## titanium palladium silicide (TiPdSi) in Pnma
r²SCAN results
volume per atom: 14.7 Å^3/atom

## PbPt2O6 in C2/c
r²SCAN results
volume per atom: 13.6 Å^3/atom

## nickel cobalt oxide (NiCo₂O₄) in Imma
r²SCAN results
volume per atom: 9.4 Å^3/atom

## Mg6MnVS8 in Fm-3m
PBE results
volume per atom: 17.5 Å^3/atom

## hafnium cobalt phosphide (Hf₂CoP) in P2₁/m
r²SCAN results
volume per atom: 16.0 Å^3/atom

## Na2CdS2 in P2/m
r2SCAN+rVV10 results
volume per atom: 22.1 Å^3/atom

## Mn10Fe10B19 in P1
r²SCAN results
volume per atom: 8.3 Å^3/atom

## NaMgVO4 in Cmcm
r²SCAN results
volume per atom: 11.9 Å^3/atom

## rubidium chromium oxide (Rb₂CrO₄) in C2/m
r²SCAN results
volume per atom: 18.7 Å^3/atom
experiment: Rb2CrO4 (Pnma): volume = 18.45 Å³/atom (293 K, diffraction)

## Heusler Ni₂TiSn
PBE results
volume per atom: 14.4 Å^3/atom
experiment: volume = 14.11 Å³/atom (diffraction)

## cesium lead manganese selenide (Cs₄PbMnSe₄) in I222
PBE results
volume per atom: 41.4 Å^3/atom

## Gd₂MgGeO₆ in P2₁/c
r²SCAN results
volume per atom: 11.2 Å^3/atom

## Mn4GeS8 in F-43m
PBEsol results
volume per atom: 15.4 Å^3/atom

## PuSbTe in P4/nmm
r2SCAN+rVV10 results
volume per atom: 28.7 Å^3/atom

## Ca₄As₂O in I4/mmm
r2SCAN+rVV10 results
volume per atom: 24.2 Å^3/atom

## potassium neodymium copper selenide (KNd₂CuSe₄) in Cmcm
PBE results
volume per atom: 28.0 Å^3/atom

## potassium sodium platinum telluride (KNaPt₂Te₄) in Cm
PBE results
volume per atom: 30.1 Å^3/atom

## Cu2InGaSe4 in I-4
r2SCAN+rVV10 results
volume per atom: 22.8 Å^3/atom

## tantalum rhenium boride (TaReB) in Pmma
PBE results
volume per atom: 12.6 Å^3/atom

## TaSeS in P3m1
r2SCAN+rVV10 results
volume per atom: 20.7 Å^3/atom

## lithium calcium hafnium fluoride (Li₂CaHfF₈) in I-4
HSE06 results
volume per atom: 11.5 Å^3/atom
experiment: volume = 11.43 Å³/atom (diffraction)

## CaBe2As2 in P-3m1
r²SCAN results
volume per atom: 17.6 Å^3/atom

## radium bromide (RaBr₂) in P4₂/mnm
r2SCAN+rVV10 results
volume per atom: 48.8 Å^3/atom

## CsGeBr₂Cl in Cm
rev-vdW-DF2 results
volume per atom: 33.4 Å^3/atom